DFT results

[hybrid DFT (HSE06)] AuAgF6 [R-3]: lattice parameter c = 14.93 Å, ρ_calc = 4.841 g/cc, average nearest-neighbor distance = 1.968 Å [expt.: a = 5.284, c = 15.045 Å (299 K, synchrotron powder XRD)]
[DFT (r2SCAN)] In2NAs [P3m1], (10-10) biaxial strain, ε = +1.5%: lattice parameter c = 6.661 Å, ρ_calc = 6.058 g/cc, average nearest-neighbor distance = 2.303 Å, minimum distance from In to its nearest neighbors = 2.180 Å, longest In–neighbour distance in the first coordination sphere = 2.332 Å, lattice strain perpendicular to the (10-10) planes = -1.375 %
[DFT-PBEsol] silver perrhenate [I41/a]: lattice parameter c = 11.32 Å, ρ_calc = 7.366 g/cc [expt.: a = 5.366, c = 11.845 Å (powder XRD), density 6.96 g/cm³]
[DFT (r2SCAN)] hexagonal MnCoGe [P63/mmc], +1.6% biaxial strain in the (10-10) plane: lattice parameter c = 5.410 Å, ρ_calc = 7.950 g/cc, average nearest-neighbor distance = 2.450 Å, minimum distance from Ge to its nearest neighbors = 2.336 Å, longest Ge–neighbour distance in the first coordination sphere = 2.734 Å, lattice strain perpendicular to the (10-10) planes = -1.111 % [expt.: unstrained MnCoGe (P63/mmc): a = 4.067, c = 5.284 Å (neutron diffraction)]
[DFT (r2SCAN)] CsKWO2F4 [Cm] (remark: doubtful: two programs disagree under PBEsol): lattice parameter c = 4.974 Å
[DFT-PBEsol] Sn2AsS [R-3m], uniaxial strain ε = -1.2% along [11-20]: lattice parameter c = 20.01 Å, ρ_calc = 6.152 g/cc, average nearest-neighbor distance = 2.843 Å, minimum distance from Sn to its nearest neighbors = 2.837 Å, longest Sn–neighbour distance in the first coordination sphere = 2.883 Å, average strain perpendicular to the loading direction = 0.470 %
[r2SCAN+D3(BJ)] sulfuryl chloride [Fdd2], at 4 GPa (remark: doubtful): lattice parameter c = 5.566 Å
[DFT (r2SCAN)] calcium sulfide [P63/mmc], uniaxial strain ε = -1% along [11-20]: lattice parameter c = 6.916 Å, ρ_calc = 2.563 g/cc, average nearest-neighbor distance = 2.859 Å, minimum distance from S to its nearest neighbors = 2.859 Å, longest S–neighbour distance in the first coordination sphere = 2.868 Å, average strain perpendicular to the loading direction = 0.223 % [expt.: unstrained CaS (oldhamite, Fm-3m): density 2.59 g/cm³ (calculated from X-ray cell)]
[DFT (r2SCAN)] Pd2Tl3 [P-3m1], (10-10) biaxial strain, ε = -1.6%: lattice parameter c = 5.561 Å, ρ_calc = 12.47 g/cc, average nearest-neighbor distance = 2.783 Å, minimum distance from Pd to its nearest neighbors = 2.767 Å, longest Pd–neighbour distance in the first coordination sphere = 3.216 Å, lattice strain perpendicular to the (10-10) planes = 2.192 %
[hybrid DFT (HSE06)] CdO [I4/m], +2.4% uniaxial strain along [100]: lattice parameter c = 3.718 Å, ρ_calc = 5.498 g/cc, average nearest-neighbor distance = 2.127 Å, minimum distance from Cd to its nearest neighbors = 2.122 Å, longest Cd–neighbour distance in the first coordination sphere = 2.243 Å, average strain perpendicular to the loading direction = -1.043 % [expt.: unstrained CdO (Fm-3m): density 8.15 g/cm³ (293 K, crystalline)]
[r2SCAN+rVV10] GeBi2Te4 [R-3m], -1.2% uniaxial strain along [1-100]: lattice parameter c = 42.18 Å, ρ_calc = 7.338 g/cc, average nearest-neighbor distance = 3.016 Å, minimum distance from Te to its nearest neighbors = 2.984 Å, longest Te–neighbour distance in the first coordination sphere = 3.257 Å, average strain perpendicular to the loading direction = 0.388 % [expt.: unstrained GeBi2Te4 (hexagonal, R-3m): a = 4.324, c = 41.38 Å, density 7.54 g/cm³]
[r2SCAN+D3(BJ)] ZnAl2S4 [R-3m] (remark: doubtful): lattice parameter c = 36.28 Å
[DFT (r2SCAN)] tellurium trioxide [R-3c], (10-10) biaxial strain, ε = -0.8%: lattice parameter c = 12.97 Å, ρ_calc = 6.391 g/cc, average nearest-neighbor distance = 1.912 Å, minimum distance from Te to its nearest neighbors = 1.910 Å, longest Te–neighbour distance in the first coordination sphere = 1.915 Å, lattice strain perpendicular to the (10-10) planes = 0.457 % [expt.: unstrained TeO3 (R-3c): a = 4.901, c = 13.03 Å (powder X-ray diffraction), density 5.07 g/cm³]
[DFT (r2SCAN)] zinc silicon arsenide [R3m], (11-20) biaxial strain, ε = +1%: lattice parameter c = 19.47 Å, ρ_calc = 4.582 g/cc, average nearest-neighbor distance = 2.362 Å, minimum distance from Si to its nearest neighbors = 2.292 Å, longest Si–neighbour distance in the first coordination sphere = 2.507 Å, lattice strain perpendicular to the (11-20) planes = -0.773 % [expt.: unstrained ZnSiAs2 (chalcopyrite, I-42d): density 4.7 g/cm³]
[DFT (r2SCAN)] SrAg2Ga [R-3m], uniaxial strain ε = +1.6% along [1-100]: lattice parameter c = 16.02 Å, ρ_calc = 6.305 g/cc, average nearest-neighbor distance = 2.820 Å, minimum distance from Ga to its nearest neighbors = 2.696 Å, longest Ga–neighbour distance in the first coordination sphere = 2.744 Å, average strain perpendicular to the loading direction = -0.464 %
[hybrid DFT (HSE06)] TlCu3O2 [P-3m1] (remark: doubtful: two programs disagree under PBEsol): lattice parameter c = 4.194 Å
[r2SCAN+rVV10] Ge2SeTe [R3m], -1.5% uniaxial strain along [1-100]: lattice parameter c = 24.08 Å, ρ_calc = 5.466 g/cc, average nearest-neighbor distance = 2.660 Å, minimum distance from Ge to its nearest neighbors = 2.584 Å, longest Ge–neighbour distance in the first coordination sphere = 2.754 Å, average strain perpendicular to the loading direction = 0.592 %
[DFT (r2SCAN)] Al2Se2Te [I41md], uniaxial strain ε = -1.5% along [100]: lattice parameter c = 10.84 Å, ρ_calc = 3.932 g/cc, average nearest-neighbor distance = 2.446 Å, minimum distance from Te to its nearest neighbors = 2.561 Å, longest Te–neighbour distance in the first coordination sphere = 2.571 Å, average strain perpendicular to the loading direction = 0.283 %
[rVV10] Ta2O5 [Pmmn] (remark: doubtful): lattice parameter c = 3.900 Å
[DFT (r2SCAN)] Hf2Ge [I4/mcm], uniaxial strain ε = +4.5% along [100]: lattice parameter c = 5.235 Å, ρ_calc = 12.08 g/cc, average nearest-neighbor distance = 2.763 Å, minimum distance from Hf to its nearest neighbors = 2.836 Å, longest Hf–neighbour distance in the first coordination sphere = 3.679 Å, average strain perpendicular to the loading direction = -0.944 % [expt.: unstrained Hf2Ge (CuAl2 type, I4/mcm): a = 6.58, c = 5.37 Å]
[rVV10] ZnN2F2 [C2/m], at 2 GPa (remark: doubtful): lattice parameter c = 7.417 Å
[r2SCAN+D3(BJ)] copper(I) phosphate [P-3m1] (remark: doubtful: two programs disagree under rVV10): lattice parameter c = 5.140 Å
[DFT (r2SCAN)] GaAlO2 [R-3m], uniaxial strain ε = +1.2% along [1-100]: lattice parameter c = 18.17 Å, ρ_calc = 5.146 g/cc, average nearest-neighbor distance = 1.931 Å, minimum distance from Al to its nearest neighbors = 1.891 Å, longest Al–neighbour distance in the first coordination sphere = 1.906 Å, average strain perpendicular to the loading direction = -0.174 %
[DFT (r2SCAN)] In [I4/mmm], +1.5% biaxial strain in the (100) plane: lattice parameter c = 5.158 Å, ρ_calc = 7.126 g/cc, average nearest-neighbor distance = 3.180 Å, minimum distance from In to its nearest neighbors = 3.180 Å, longest In–neighbour distance in the first coordination sphere = 3.441 Å, lattice strain perpendicular to the (100) planes = -1.139 % [expt.: unstrained In (tetragonal, I4/mmm): a = 3.25, c = 4.95 Å, density 7.29 g/cm³ (calculated from X-ray cell)]